BaO9Sr2Ti3 [No. 123], +3% uniaxial strain along [110], other dimensions held by LDA => conduction-band effective mass 0.54 m_0
Mo2SSe3, sheet, -1.5% uniaxial strain along a shortest lattice vector by LAK => theoretical direct band gap 1.794 eV
β-Y2Si2O7 [C2/m], +1% uniaxial strain along [001] by PBE => unit-cell edge length a 6.903 Å, b-axis length 9.028 Å, cell length c 4.828 Å, ρ_calc 3.904 g cm⁻³, mean nearest-neighbour distance 1.756 Å, minimum first-shell distance around Si 1.640 Å; vs observed: Y2Si2O7 (C2/m): a = 6.875, b = 8.97, c = 4.721 Å (powder diffraction, on the paper's own axes); unstrained Y2Si2O7 (keiviite, monoclinic, thortveitite group, C2/m): density = 4.05 g/cm³
Ba2O6SnTi [No. 225] by rigid-ion Morse (force field) => V/N 13.4 Å^3/atom
AsNb2P [No. 44], +1% uniaxial strain along [100] by TPSS (remark: doubtful) => DOS near EF (about ±0.2 eV) 0.174 states/eV per atom
ZrSi5N8 [I-4] by PET-MAD-S 1.6 (machine-learned potential) => V/N 10.5 Å^3/atom
MnTi2PbO6 [R3] by LDA => magnetic moment per atom 0.50 μB per atom
zinc-blende cadmium sulphide, -1% biaxial strain in the (001) plane by PBE => V/N 25.9 Å^3/atom; vs observed: unstrained CdS (F-43m): volume = 24.81 Å³/atom (diffraction)
AlIn2P3 [No. 119] by HSE06@PBE => theoretical direct band gap 2.091 eV
calcium titanium oxide [No. 99] by GW (G₀W₀@PBE) => theoretical bandgap 4.05 eV; vs observed: CaTiO3 (perovskite, Pnma): band gap = 3.5 eV (approximate)
Fe9CoPtPd [Pm] by PBEsol => V/N 12.0 Å^3/atom
BTO [No. 38], at 5 GPa by PBEsol => frequency of the lowest Γ-point optical mode (negative values denote imaginary frequencies) -49.45 cm⁻¹, direction-averaged optical dielectric constant 6.464, polarization-averaged long-wavelength refractive index 2.542; vs observed: BaTiO3 (P4mm) at ambient pressure: electronic permittivity = 5.8 (square of refractive index); BaTiO3 (orthorhombic, Amm2) at ambient pressure: refractive index = 2.395 (at 589 nm, least principal value)
wurtzite HgS [P63mc] by PET-MAD-S 1.6 (machine-learned potential) => V/N 26.2 Å^3/atom; vs observed: HgS (F-43m): volume = 25.05 Å³/atom (diffraction)
GaSe, sheet by r2SCAN => EA 3.58 eV
InAl2GaO6 [R3], +2% biaxial strain in the (0001) plane by PBE => V/N 10.3 Å^3/atom
Si6TaTi2 [No. 21] by PBEsol => E_form -0.65 eV atom⁻¹